- Ta2Nb3Mo in Amm2: r²SCAN density 11.60 g/cm3, average nearest-neighbour interatomic distance 2.763 Å, a-axis lattice constant 4.712 Å, b 3.272 Å, cell length c 13.67 Å, mean separation ⟨d⟩ between niobium and its 8 closest neighbors 2.839 Å
- johachidolite CaAlB<sub>3</sub>O<sub>7</sub>, neutral vacancy on the B sublattice (site 1 of 2), 48-site supercell: LDA M<sub>tot</sub> per cell 3 μB, largest atomic spin magnetic moment 0.614 μB
- La<sub>2</sub>Cu<sub>3</sub>GaGe<sub>4</sub> (lanthanum copper gallium germanide) in P-4m2, substitutional Pb impurity at the Ge site (site 1 of 3), 1 of 16 replaced: PBEsol substitution energy E<sub>sub</sub> 1.1 eV
- Ir<sub>2</sub>B<sub>3</sub> (iridium boride) in P6<sub>3</sub>/mmc, (10-10) surface, film 5.4 angstroms in thickness: PBEsol calculated E<sub>g</sub> 0.0 eV
- Ta-V-Ga compound TaV<sub>2</sub>Ga in P4/mmm: HSE06 density of states N(E) averaged over approximately E<sub>F</sub> ± 0.4 eV 0.569 states/eV per atom, polycrystalline shear modulus in the Voigt-Reuss-Hill approximation 81.07 GPa, VRH Young's modulus 212.8 GPa, elastic constant C<sub>11</sub> 286.6 GPa, elastic constant C<sub>12</sub> 173.8 GPa, elastic constant C<sub>13</sub> 120.3 GPa
- NiAg2Al4 in I4mm, (100) surface, 7.1 Å film: HSEsol calculated E<sub>g</sub> 0.0 eV
- KAg<sub>3</sub>CdC<sub>6</sub>N<sub>6</sub> in P312, neutral vacancy on the N sublattice, 34-site supercell: HSEsol calculated electronic gap between occupied and empty levels 1.583 eV, M<sub>tot</sub> per cell 1 μB, largest atomic spin magnetic moment 0.608 μB
- LaFeGe<sub>3</sub> (lanthanum iron germanide) in I4mm: AM05 calculated E<sub>g</sub> 0.0 eV
- NbMo2Si6 in C222, V substituting for Mo, 1 in 8: MACE-MPA-0 (machine-learned potential) substitution energy E<sub>sub</sub> 0.0 eV
- RbGaSbH in P3m1: HSE06 calculated widest band gap in the vicinity of the Fermi level 1.366 eV, calculated electronic gap between occupied and empty levels 1.366 eV
- pyrite-type PtO<sub>2</sub> (001), film 7.4 angstroms in thickness: HSE06 calculated E<sub>g</sub> 0.9 eV [experimental value: PtO2 (P-3m1): band gap 1.3 eV (film, optical)]
- CrSeBr in P3m1, sheet, 2 layers: HSEsol (remark: doubtful) CBM depth below vacuum 4.0 eV
- Pt-Ni compound PtNi<sub>4</sub> in I4/m: HISS calculated E<sub>g</sub> 0.0 eV
- RbO<sub>8</sub> (rubidium oxide) in C2/m, (100) surface, film 7.0 angstroms in thickness: HSE06 density of states N(E) averaged over approximately E<sub>F</sub> ± 0.2 eV 0.177 states/eV per atom
- Ti<sub>2</sub>Co<sub>3</sub>Si (titanium cobalt silicide) in P6<sub>3</sub>/mmc: PBEsol density of states N(E) averaged over approximately E<sub>F</sub> ± 0.4 eV 1.068 states/eV per atom
- Zr2TiN in Immm, (010) surface, 8.1 Å film: r2SCAN+SOC workfunction 3.3 eV
- K2Al2Se3S in P1: HSE06 atomic volume 30 Å³ per atom
- Mo-Rh-Zn compound MoRh<sub>3</sub>Zn<sub>2</sub> in P4/mmm, (101) surface, film 10.9 angstroms in thickness: HSE06 (remark: doubtful: it includes the strain energy of another functional's geometry) surface energy γ 2.1 J/m2
- CaMgY2 in P4mm: r²SCAN density of states N(E) averaged over approximately E<sub>F</sub> ± 0.4 eV 1.286 states/eV per atom
- Sc2Se3 in P21/m: r2SCAN+D3(BJ)-ATM (remark: doubtful) electron band mass 0.79 mₑ
- NbWO<sub>4</sub> (niobium tungsten oxide) in I4<sub>1</sub>md, (110) surface, film 7.3 angstroms in thickness: r2SCAN+rVV10 surface energy γ 1.7 J/m2
- AgCdGaSe<sub>3</sub> (silver cadmium gallium selenide) in Cc: HSE06 calculated E<sub>g</sub> 1.0 eV
- NbCo4Ni in F-43m, neutral Ni vacancy, 24-atom cell: r2SCAN+rVV10 density of states N(E) averaged over approximately E<sub>F</sub> ± 0.4 eV 0.960 states/eV per atom, spin polarization ratio near the Fermi energy -55.62 %, M<sub>tot</sub> per cell 23.24 μB, largest atomic spin magnetic moment 1.720 μB
- SnPt3S3Se5 in Pm, neutral Sn-on-Pt antisite (next to 3 S and 3 Se), 24-atom cell: GW (G₀W₀@r2SCAN) calculated widest band gap in the vicinity of the Fermi level 0.952 eV, calculated electronic gap between occupied and empty levels 0.952 eV